LDA run on Pt3In in I4/mmm finished: atomic volume = 16 Å3/atom [expt.: Pt3In (Pm-3m): volume = 15.86 Å³/atom (diffraction)]